formula, space group, system, method, remark, result, experiment
cubic KTaO₃, -, -, revPBE+D3, without LO-TO splitting, highest zone-center phonon frequency 521 cm-1, "highest zone-centre phonon = 546 cm⁻¹ (single crystal, 300 K, hyper-Raman scattering)"
triclinic KAg₂SbS₃, No. 2, -, r²SCAN+rVV10, -, cohesive energy 3.30 eV per atom, -
CsSbS2, P21/c, on the r2SCAN+rVV10 structure, G0W0 from r²SCAN, -, calculated band gap 3.13 eV, -
orthorhombic Pd₂Ga, No. 62, -, r²SCAN, -, lattice constant a 5.558 Å; lattice constant b 4.064 Å; lattice constant c 7.813 Å, "a = 5.493, b = 4.064, c = 7.814 Å (diffraction, on the paper's own axes)"
cubic Fe₃Al₂Si₃O₁₂, No. 230, -, MS2, -, spin moment of Fe 3.48 μB, -
tetragonal ZrAu₂, No. 139, -, "HSE06, corrected for spin-orbit coupling", -, formation energy -0.65 eV/atom, -
orthorhombic BaEu₂ZnO₅, No. 62, -, PBE+D3, -, spin moment of Eu 6.02 μB, -
α-quartz GeO2, P3121, -, SCAN, -, formation energy -1.73 eV/atom, "formation enthalpy = -551 kJ/mol (hexagonal, 298 K)"
fcc Ir, -, -, optB88-vdW, -, longitudinal speed of sound 5.34 km/s; transverse speed of sound 3.11 km/s; Debye temperature 419 K, "longitudinal speed of sound = 5380 m/s (fcc, 293 K), transverse speed of sound = 3.145 km/s (298 K, quasi-isotropic), Debye temperature = 420 K (calorimetric, fit of specific heat)"
1T-CrTe2, P-3m1, -, B3LYP, in its own antiferromagnetic order, net magnetic moment 0.00 μB/atom, saturation moment per atom = 0.5667 μB
neighborite (NaMgF₃), -, -, r²SCAN0, -, volume 10.9 Å³/atom, "volume = 11.18 Å³/atom (293 K, diffraction)"
L21 Ni₂VSn, -, -, revPBE, -, formation energy -0.10 eV/atom, -